HSE06@PBE run on layered RhLiO₂ finished: calculated band gap = 3.26 eV
DFT-HSE06 run on CSi₁₁ (space group P3m1) finished: calculated band gap = 0.00 eV
DFT (LDA) run on magnesium zinc indium oxide MgZn₂In₂O₆ (space group R3m), +2% biaxial strain in the (11-20) plane finished: calculated band gap = 0.84 eV
DFT-HSE06 run on Ga₄N₂AsSb (space group P3m1) finished: calculated band gap = 0.00 eV
RS-DDH run on ZrKPO₅ (space group C2/c), on the lattice of AgZrPO5 finished: calculated band gap = 6.96 eV
AM05 run on Mg₃Cd₄Se₂Te₅ (space group R3m), on the lattice of Hg4Mg3Se2Te5 finished: calculated band gap = 0.65 eV
r2SCAN+D3(BJ) run on pyrite-type SiN₂, +1% uniaxial strain along [111] finished: calculated band gap = 5.65 eV
DFT-r2SCAN run on AuPdCuSn (space group I-4m2) finished: calculated band gap = 0.00 eV
DFT-r2SCAN run on In₄BSb₅ (space group Imm2) finished: calculated band gap = 0.00 eV
BEEF-vdW run on MnPt₅Fe₂ intermetallic (space group I4/mmm) (remark: not the ground state) finished: calculated band gap = 0.00 eV
r2SCAN+D3(BJ)-ATM run on SrZn2F6 (space group P-31m), -2% uniaxial strain along [1-100] finished: calculated band gap = 5.40 eV
optB86b-vdW run on Nb4Au (space group I4/m) finished: calculated band gap = 0.00 eV
rSCAN run on ZrAuCuAl intermetallic (space group F4̄3m) finished: calculated band gap = 0.00 eV
vdW-DF3-opt1 run on tin silicide SnSi₇ (space group P3m1), -0.8% uniaxial strain along [1-100] finished: calculated band gap = 0.00 eV
DD-PBE0 run on Mg₂SeTe (space group P4/mmm), +2.25% shear strain between [100] and [001] finished: calculated band gap = 1.30 eV
optB88-vdW run on barium silver bromide BaAg₂Br₈ (space group I422), +1% uniaxial strain along [110] finished: calculated band gap = 0.00 eV
DFT-HSE06 run on FeC₂N₂S₂ (space group C2/m), +1.5% uniaxial strain along [100] (remark: not the ground state) finished: calculated band gap = 2.56 eV [measured: unstrained FeC2N2S2 (C2/m): band gap 3.2 eV (powder, diffuse reflectance)]
AM05 run on zinc titanium tin oxide Zn₂TiSnO₆ (space group R3) finished: calculated band gap = 2.66 eV
rVV10 run on rock-salt PbSe (space group Fm-3m), at 2 GPa finished: calculated band gap = 0.27 eV [measured: PbSe (halite, Fm-3m) at ambient pressure: band gap 0.26 eV (298 K)]
PBEsol+DMFT run on Cu2Sb-type manganese aluminum germanide (space group P4/nmm), at 5 GPa finished: calculated band gap = 0.00 eV [measured: MnAlGe (P4/nmm) at ambient pressure: band gap 0 eV (metallic, no gap)]
AM05 run on Ti₄Fe intermetallic (space group I4/m), at 12 GPa finished: calculated band gap = 0.00 eV
PBE0-1/3 run on indium aluminum phosphide InAl₃P₄ (space group P4̄m2), at 1 GPa finished: calculated band gap = 3.32 eV
HSEsol run on Hf2SSeTe2 (space group P3m1) (remark: doubtful) finished: calculated band gap = 0.27 eV
HSE06+D3(BJ) run on strontium bismuth oxide SrBi₂O₄ (space group C2/m) finished: calculated band gap = 3.72 eV